Q: What does GFN1-xTB (tight binding) give for fluorite-type CoSi$_2$ (Fm-3m) (biaxially strained by -1% in the (001) plane)?
A: The lowest optical phonon at the zone centre (negative if imaginary) is 293.3 cm⁻¹.

Q: What does revPBE give for ordered Ge$_{1.5}$Si$_{1.5}$N$_4$ (Pm) (biaxially strained by +0.75% in the (001) plane)?
A: The hole mass (harmonic mean over directions) is 1.193 m_e.

Q: What does LDA give for an atomically thin sheet of Sb$_2$Te$_3$ (uniaxial ε = +0.8% along the shortest lattice translation)?
A: The ionization potential is 5.12 eV.

Q: What does r²SCAN+D3(BJ)-ATM give for MoSeTe (R3m) (strained +4.5% in shear between [1-100] and [0001]) (remark: doubtful)?
A: The mean electron mass is 0.62 electron masses.

Measurements on ZrSiO4 (amorphous) find a band gap of 6.0 eV.
Task: estimate the HSEsol result for ZrSiO$_4$ (P2).
Answer: theoretical band gap 6.46 eV

Task: estimate the PBE result for rhombohedral BaTiO$_3$ (R3m) (biaxially strained by -1.6% in the (10-10) plane) (remark: doubtful).
Answer: hole mass (harmonic mean over directions) 1.237 m_e

Q: What does PBE give for InAl$_2$Sb$_3$ (P3m1)?
A: The volume is 31.9 Å³ per atom.

Task: estimate the SevenNet-0 (machine-learned potential) result for Fe$_3$NiB$_4$ (Pm).
Answer: shear modulus (Hill average) 82.92 GPa, Young's modulus (Hill average) 224.1 GPa, Poisson's ratio (Hill average) 0.352, longitudinal speed of sound in a polycrystal 7.165 km/s, transverse speed of sound in a polycrystal 3.428 km/s and elastic Debye temperature 575.6 K

Experiment gives unstrained FeAl (Pm-3m) a volume of 12.32 Å³/atom (diffraction).
Q: What does PBEsol give for FeAl (Pm-3m) (biaxially strained by +1% in the (110) plane)?
A: The volume is 11.7 Å³ per atom.

Task: estimate the PBE result for spinel ZnIn2O4 (Fd-3m) (+1% uniaxial strain along [111]) (remark: doubtful).
Answer: hole mass (harmonic mean over directions) 1.625 m_e

Q: What does LDA give for ordered Hf$_{0.5}$Zr$_{0.5}$O$_2$ (P2$_1$/m)?
A: The mean electron mass is 0.80 electron masses.

Q: What does PBEsol give for GaAlO3 (Cm) (at 1.5 GPa)?
A: The lattice constant a is 11.99 Å, the lattice constant b is 2.976 Å, the lattice constant c is 5.726 Å, the density is 4.844 g/cm³, the mean distance to the nearest neighbour is 1.823 Å and the shortest distance from Ga to its first shell of neighbours is 1.815 Å.

Q: What does r²SCAN give for TiTaAlC (P6$_3$mc)?
A: The volume is 14.0 Å³ per atom.

Task: estimate the PBE result for TaSbV$_2$O$_{10}$ (Pm) (remark: doubtful).
Answer: hole mass (harmonic mean over directions) 2.655 m_e

As measured, unstrained LiCl (Fm-3m) has a band gap of 9.4 eV.
Q: What does GW (G₀W₀@PBEsol) give for B1 LiCl (biaxially strained by +1.5% in the (110) plane)?
A: The theoretical smallest direct gap is 8.809 eV.

Q: What does PET-OMAD-S (machine-learned potential) give for ordered TiGa$_{0.25}$Al$_{0.75}$ (Cmmm)?
A: The shear modulus (Hill average) is 62.64 GPa, the Young's modulus (Hill average) is 158.1 GPa, the Poisson's ratio (Hill average) is 0.262, the longitudinal speed of sound in a polycrystal is 6.526 km/s, the transverse speed of sound in a polycrystal is 3.707 km/s and the elastic Debye temperature is 491.3 K.

Q: What does rev-vdW-DF2 give for GeSc$_2$Sb$_2$Te$_7$ (P-3m1)?
A: The volume is 30.5 Å³ per atom.

Task: estimate the PET-OMat-S (machine-learned potential) result for InGa4Sb5 (R3m) (-1% biaxial strain in the (0001) plane).
Answer: energy relative to the unstrained cell 1.821 meV/atom and mean in-plane stress, positive in tension -0.961 GPa

Q: What does SCAN give for NbSi$_3$C$_2$Ge$_2$ (Amm2)?
A: The density of states within about 0.2 eV of the Fermi level is 0.293 states/eV per atom.

In the lab, unstrained BN (hexagonal, AA' stacking, P63/mmc) shows a highest zone-centre phonon of 1367 cm⁻¹ (infrared spectroscopy).
Q: What does GFN1-xTB (tight binding) give for BN (P-6m2) (strained +0.75% in shear between [1-100] and [0001]) (remark: doubtful: differences from other cells or methods may come from unequal k-meshes, smearings or other settings; without LO-TO splitting)?
A: The top optical phonon is 1255 cm⁻¹.

Q: What does PET-MAD-S 1.6 (machine-learned potential) give for Hf4CN3 (Pm-3m) (+1% biaxial strain in the (001) plane)?
A: The energy relative to the unstrained cell is 4.302 meV/atom and the mean in-plane stress, positive in tension is 5.614 GPa.

Measurements on CuCl2 (C2/m) find a volume of 21.92 Å³/atom (diffraction).
Task: estimate the LDA result for CuCl$_2$ (P-3m1).
Answer: volume 18.3 Å³ per atom

Q: What does PBE give for ordered Hf$_{0.25}$Ti$_{0.75}$N (C2/m) (biaxially strained by +1.2% in the (100) plane)?
A: The theoretical band gap is 0.00 eV.

Task: estimate the rVV10 result for an atomically thin sheet of NbW$_2$S$_3$Se$_3$ (remark: doubtful: it includes the strain energy of another functional's geometry).
Answer: energy of formation -0.63 eV per atom